{"compound": "orthorhombic CuGeO3", "space_group": "Pmma", "system": "Zn substituting for Ge, 1 in 8", "method": "HISS", "remark": "not the ground state", "calculated maximum gap around the Fermi energy [eV]": 2.100, "calculated HOMO-LUMO energy gap ΔEHL [eV]": 1.475, "net spin magnetization integrated over the cell [μB]": 6, "highest spin magnetic moment among all atomic sites [μB]": 0.803, "experiment": "undoped CuGeO3 (orthorhombic chain germanate, Pmma): band gap = 3.5 eV (optical absorption)"}
{"compound": "Cd3ZnS4", "space_group": "P3m1, No. 156", "system": "arsenic substitutional on sulfur (As(S)) (site 5 of 8), 1-in-24 replacement", "method": "HSE03", "calculated maximum gap around the Fermi energy [eV]": 0.945, "calculated HOMO-LUMO energy gap ΔEHL [eV]": 0.476, "net spin magnetization integrated over the cell [μB]": 1, "highest spin magnetic moment among all atomic sites [μB]": 0.301}
{"compound": "MgZnSeTe", "space_group": "R3m, No. 160", "system": "neutral zinc vacancy (V(Zn)), 28-atom simulation cell", "method": "HSE06", "calculated maximum gap around the Fermi energy [eV]": 1.864, "calculated HOMO-LUMO energy gap ΔEHL [eV]": 0.000}
{"compound": "ZrTi2GeO8", "space_group": "C222, No. 21", "method": "r²SCAN", "calculated maximum gap around the Fermi energy [eV]": 2.816, "calculated HOMO-LUMO energy gap ΔEHL [eV]": 2.816}
{"compound": "hexagonal LiO", "space_group": "P63/mmc, No. 194", "system": "zinc substitutional on lithium (Zn(Li)) (site 1 of 2), 1-in-36 replacement", "method": "HSE06", "calculated maximum gap around the Fermi energy [eV]": 3.135, "calculated HOMO-LUMO energy gap ΔEHL [eV]": 0.551, "net spin magnetization integrated over the cell [μB]": 1, "highest spin magnetic moment among all atomic sites [μB]": 0.073, "experiment": "undoped LiO (P63/mmc): optical gap = 3.0 eV (powder, 295 K, UV/Vis diffuse reflectance)"}
{"compound": "zinc-blende GaP", "space_group": "F-43m", "system": "Mo substituting for Ga, 1 in 16", "method": "GGA-PBEsol", "remark": "doubtful", "calculated maximum gap around the Fermi energy [eV]": 0.462, "experiment": "undoped GaP (F-43m): band gap = 2.26 eV (approximate)"}
{"compound": "Sc2Ni2O7", "space_group": "Fd-3m, No. 227", "method": "r²SCAN", "calculated maximum gap around the Fermi energy [eV]": 1.005, "calculated HOMO-LUMO energy gap ΔEHL [eV]": 1.005}
{"compound": "Cd6S5Se", "space_group": "R3, No. 146", "system": "neutral interstitial sulfur (S(i)), 24-atom simulation cell", "method": "GGA-PBEsol", "calculated maximum gap around the Fermi energy [eV]": 0.858, "calculated HOMO-LUMO energy gap ΔEHL [eV]": 0.858}
{"compound": "In2Ga2S3Se3", "space_group": "R3", "method": "r²SCAN0", "calculated maximum gap around the Fermi energy [eV]": 1.438, "calculated HOMO-LUMO energy gap ΔEHL [eV]": 1.438}
{"compound": "Mg3Cd2Zn3O8", "space_group": "Cm", "system": "neutral Zn vacancy (site 3 of 3), 32-atom cell", "method": "RS-DDH", "remark": "doubtful", "calculated maximum gap around the Fermi energy [eV]": 1.794}
{"compound": "fluorite-type UN2", "method": "HSE06", "calculated maximum gap around the Fermi energy [eV]": 1.479, "calculated HOMO-LUMO energy gap ΔEHL [eV]": 1.479}
{"compound": "Hf3Zr2Se10", "system": "neutral selenium vacancy (V(Se)) (site 3 of 5) in a sheet, 30-atom simulation cell", "method": "HSE06", "remark": "doubtful: differences from other cells or methods may come from unequal k-meshes, smearings or other settings", "calculated maximum gap around the Fermi energy [eV]": 1.254}